Task: estimate the the RPA on the volume (on r2SCAN's orbitals) result for SrMg2O3 (space group Immm).
Answer: V_0 (RPA) 12.15 Å3/atom

Task: estimate the the RPA on the volume (on r2SCAN's orbitals) result for Th2BeSi3 (space group Fmmm).
Answer: V_0 (RPA) 19.35 Å3/atom

Q: What does the RPA on the volume (on r2SCAN's orbitals) give for vacancy-ordered double perovskite Cs2SnCl6?
A: The V_0 (RPA) is 30.26 Å3/atom.
Experiment gives it a volume of 30.97 Å³/atom (diffraction).

Q: What does the RPA on the volume (on r2SCAN's orbitals) give for HfMo4C5 (space group R-3m)?
A: The V_0 (RPA) is 10.61 Å3/atom.

Task: estimate the the RPA on the volume (on r2SCAN's orbitals) result for RbLiAg2Cl4 (space group I222).
Answer: V_0 (RPA) 24.76 Å3/atom